Experiment gives unstrained CsPbCO3F (P-6m2) a volume of 18.35 Å³/atom (293 K, diffraction). At the hybrid DFT (HSE06) level, CsPbCO3F in P-6m2, #187 (+1.5% isotropic strain within the (0001) plane) shows a volume per atom of 18.7 Å^3/atom.

According to DFT-PBEsol, TaRhIrAl in Pmmm, #47 has a formation energy per atom of -0.60 eV/atom.